Calculated properties

lithium indium cobalt oxide (Li3In2CoO6) (space group C2/m, no. 12) | PET-OMAD-S (machine-learned potential) (remark: without LO-TO splitting) | highest phonon wavenumber at q = 0 (without LO–TO splitting): 529 cm⁻¹
Ta-Mo compound TaMo2 (space group Fmmm, no. 69), +0.75% biaxial strain in the (001) plane | MACE-MPA-0 (machine-learned potential) | V/N: 16.6 Å3/atom
tin oxide (SnO), atomically thin sheet, +1% biaxial strain in its plane | PBE (remark: doubtful: the differences between the cells may be largely numerical noise or rounding) | lowest q = 0 optical phonon frequency ν_opt (minus sign if imaginary): 87.74 cm⁻¹
CoAu6Si (space group P4/mmm) | LDA | V/N: 15.7 Å3/atom
LaYO3 (space group P3m1), -1.5% biaxial strain in the (10-10) plane | SevenNet-l3i5+D3(BJ) (machine-learned potential) | E_strained − E_unstrained: 1.538 meV atom⁻¹ | mean in-plane stress σ∥ (positive = tensile): -1.143 GPa
tin selenide (SnSe), atomically thin sheet, +1% biaxial strain in its plane | WC | ionisation energy: 4.44 eV
gallium niobium oxide (GaNbO4) (space group Pmc2_1, no. 26) | HSE06@PBE | theoretical Eg: 4.32 eV
Ni-Fe compound NiFe (space group P-6m2, no. 187) | WC | V/N: 10.8 Å3/atom; vs expt.: NiFe (P4/mmm): volume = 11.49 Å³/atom (diffraction)
zinc tin sulfide (ZnSnS2) (space group P-6m2, no. 187) | rev-vdW-DF2 | calculated density: 3.771 g/cm3 | average distance from each atom to its closest neighbor: 2.439 Å | lattice parameter a: 3.835 Å | lattice parameter c: 17.16 Å | Zn-site bond length averaged over the 3 nearest neighbours: 2.240 Å
Hg2Zn4Se3Te3 (space group P3m1, no. 156) | r²SCAN (remark: doubtful) | C44: 16.87 GPa | Poisson's ratio from the Hill-averaged bulk and shear moduli: 0.339 | vL (polycrystal): 3.431 km/s | speed of sound (shear waves, polycrystal): 1.692 km/s | Debye temperature from elastic constants: 186.8 K
hafnium vanadium oxide (HfVO4) (space group I4_1md, no. 109) | PBEsol | magnetic moment: 0.17 μB/atom
NaBH4 (space group P4_2/nmc, no. 137), started as P42/nmc | CHGNet 0.3.0+D3(BJ) (machine-learned potential) | V/N: 8.5 Å3/atom
YGaAl2N4 (space group P-42m), +3.6% shear strain between [110] and [001] | PBEsol | average distance from each atom to its closest neighbor: 1.963 Å | smallest first-neighbour distance of aluminum: 1.922 Å | longest Al bond length in the first coordination shell: 1.939 Å
bismuth telluride (BiTe) (space group R-3m, no. 166), +2.25% biaxial strain in the (0001) plane | PBEsol | perpendicular strain ε⊥ along the (0001) normal: -4.225 %
lutetium cobalt manganese oxide (LuCoMnO4) (space group R3m, no. 160) | AM05 | magnetic moment: 0.98 μB/atom
Ca-In compound CaIn2 (space group P6_3/mmc, no. 194), +2.4% biaxial strain in the (0001) plane, other dimensions held | LDA | density of states within about 0.2 eV of the Fermi energy: 0.205 states/eV per atom | E_strained − E_unstrained: 12.31 meV atom⁻¹ | mean in-plane stress σ∥ (positive = tensile): 3.031 GPa
SnGe3O8 (space group Immm) | PBEsol | electron band mass: 0.21 m0
Ge2Si5 (space group Cm), at 3 GPa | HSE06 | theoretical Eg: 1.09 eV
Hf5CN4 (space group R-3m), +2% uniaxial strain along [0001], other dimensions held | SevenNet-l3i5 (machine-learned potential) | E_strained − E_unstrained: 5.709 meV atom⁻¹ | uniaxial normal stress (compression negative): 7.638 GPa
chalcopyrite CuGaSe2, at 1 GPa | PET-OMat-S (machine-learned potential) | lowest q = 0 optical phonon frequency ν_opt (minus sign if imaginary): 58.35 cm⁻¹
vanadium nickel silicide (VNi3Si8) (space group Cmmm, no. 65) | PBEsol | theoretical Eg: 0.00 eV
GaBPAs (space group R3m, no. 160) | MACE-MPA-0 (machine-learned potential) (remark: without LO-TO splitting) | highest phonon wavenumber at q = 0 (without LO–TO splitting): 456 cm⁻¹
lead scandium tantalum oxide (Pb2ScTaO6) (space group P4/mmm, no. 123), on the lattice of Ba2ScTaO6 | PBEsol | theoretical Eg: 2.05 eV
barium cadmium phosphide (BaCd2P2) (space group P-3m1, no. 164), -1.6% biaxial strain in the (0001) plane | PBE | perpendicular strain ε⊥ along the (0001) normal: 1.033 %